Computed values

Mg₂Hf₃GeO₁₀ [Cm, No. 8] was studied in MACE-MPA-0 (machine-learned potential), where its volume equals 13.0 Å³ per atom. Within optB88-vdW+U+SOC, MnSe [Cmc2₁, No. 36] is found to have a net magnetic moment of 0.00 μB per atom. Within PET-MAD-S 1.6 (machine-learned potential), HgSe [R3m, No. 160] is found to have a volume of 29.8 Å³ per atom. Experimentally, HgSe (F-43m) has a volume of 27.98 Å³/atom (diffraction). CuInTe2 [I-42d] (-1% uniaxial strain along [100]) was studied in DFT (r2SCAN) (remark: without LO-TO splitting), where its highest zone-center phonon frequency equals 172 cm⁻¹. Mg₂HgZn₂Se₅ [I-4m2, No. 119] was studied in r2SCAN+D4+SOC, where its mean electron effective mass equals 0.15 electron masses. Within vdW-DF3-opt1, NaCl-type CdSe (pressurized to 0.5 GPa) is found to have a density of states within about 0.2 eV of the Fermi level of 0.333 states/eV per atom and a mean Fermi velocity of 4.236 10⁵ m/s. InGa₃Al₂Sb₆ [Cm, No. 8] was studied in DFT (r2SCAN), where its mean distance from Ga to its 4 nearest neighbours equals 2.673 Å and its mean distance from In to its 4 nearest neighbours equals 2.787 Å. Mg₂C [Fm-3m, No. 225] ((110)-plane biaxial strain: +2.25%, cell clamped out of plane) was studied in r2SCAN+D4, where its lowest optical phonon at the zone centre (negative if imaginary) equals 354.5 cm⁻¹, its mean electronic relative permittivity equals 8.059 and its long-wavelength refractive index (mean over directions) equals 2.839. Within SOGGA, BaSi2 [P4332] (-1.2% biaxial strain in the (001) plane) is found to have a volume of 24.0 Å³ per atom. In the lab, unstrained BaSi2 (P-3m1) shows a volume of 25.20 Å³/atom (diffraction). Within TM, Pt₂AgAu₅ [I4/mmm, No. 139] (uniaxial strain ∥ [110]: -3%) is found to have a volume of 16.5 Å³ per atom. Within rev-vdW-DF2, Ti₂TaNbGe₂ [P-4m2, No. 115] (in the unit cell of Sc₂TaNbGe₂) is found to have a density of states within about 0.2 eV of the Fermi level of 0.718 states/eV per atom. BaSr₃Ni₄Si₄ [I4mm, No. 107] (pressurized to 2 GPa) was studied in DFT (r2SCAN), where its density of states within about 0.4 eV of the Fermi level equals 0.634 states/eV per atom.